With DD-PBE0, we obtain for C5H7N11O6 (P-1) a theoretical lowest direct bandgap of 4.571 eV.
Calculations on Cu₃AsTe₄ (I4̄2m) (+1.5% shear deformation between [110] and [001]) with BEEF-vdW yield a density of electronic states g(E) within roughly 0.2 eV on either side of the Fermi level of 0.376 states/eV per atom.
Experimentally, unstrained PdS (P42/m) has a volume of 17.08 Å³/atom (diffraction). Calculations on vysotskite (palladium sulfide) (under uniaxial strain of -1.2% in the [100] direction) with BEEF-vdW yield an average volume per atom of 18.0 A^3/atom.
With HSE06+D3(BJ), we obtain for C₆H₈N₂O₂ (P2₁/c) a CBM effective mass of 2.51 m₀.
Calculations on ZrTa₇C₄ (Pm) with HSEsol yield a theoretical energy band gap of 0.00 eV.
Calculations on C₁₈H₁₂ClN₃O₃ (P1̄) with DSH yield a theoretical energy band gap of 4.13 eV.
With LDA, we obtain for MnCu₄ZnInGa (P4/mmm) a density of electronic states g(E) within roughly 0.2 eV on either side of the Fermi level of 0.377 states/eV per atom, a spin polarization near EF of -18.22 % and a maximum spin magnetic moment on a single atom of 3.061 Bohr magnetons.
With MS0, we obtain for LiNbOsSn (F-43m) a CBM effective mass of 0.39 m₀.
With MS0, we obtain for ordered CdS₀.₅Se₀.₅ (Pmmn) (remark: doubtful: the gap is so narrow that the bands may be crossed or inverted) a theoretical energy band gap of 0.09 eV.
With LDA, we obtain for CrCo₄Ga₃ (P4/mmm) (remark: without LO-TO splitting) a highest-frequency Γ mode without LO–TO splitting of 305 cm⁻¹.
With HSE06, we obtain for CoIr₂Ni₃Si₆ (P4mm) (remark: doubtful: it includes the strain energy of another functional's geometry) a formation energy per atom of -0.48 eV per atom.
Calculations on Ti₈NiHg₃ (P4/mmm) with PBEsol (remark: without LO-TO splitting) yield a highest-frequency Γ mode without LO–TO splitting of 297 cm⁻¹.
With v2-sregTM, we obtain for VMnIrRh (Pmmm) ((001) biaxial strain, ε = +1.5%) (remark: doubtful) a density of electronic states g(E) within roughly 0.2 eV on either side of the Fermi level of 0.839 states/eV per atom, a Fermi-surface average of vF of 4.019 10⁵ m/s, a spin polarization near EF of -36.76 % and a maximum spin magnetic moment on a single atom of 2.471 Bohr magnetons.
Calculations on WFe2Ni (P4/mmm) with PBEsol yield a density of electronic states g(E) within roughly 0.2 eV on either side of the Fermi level of 0.901 states/eV per atom, a Fermi-surface average of vF of 2.486 10⁵ m/s, a spin polarization near EF of -27.12 %, a modulus of rigidity (Hill average) of 124.3 GPa, a VRH-averaged elastic modulus E of 317.8 GPa and an elastic stiffness constant C11 of 392.4 GPa.
Calculations on CaAl₂ZrO₆ (R32) with PBEsol yield a CBM effective mass of 1.70 m₀.
With PBEsol, we obtain for dicobalt carbide (Pnnm) (under uniaxial strain of +1.6% in the [001] direction) a density of electronic states g(E) within roughly 0.2 eV on either side of the Fermi level of 0.934 states/eV per atom, an energy relative to the unstrained structure of 2.068 meV per atom and a uniaxial stress (tension positive) of 4.972 GPa.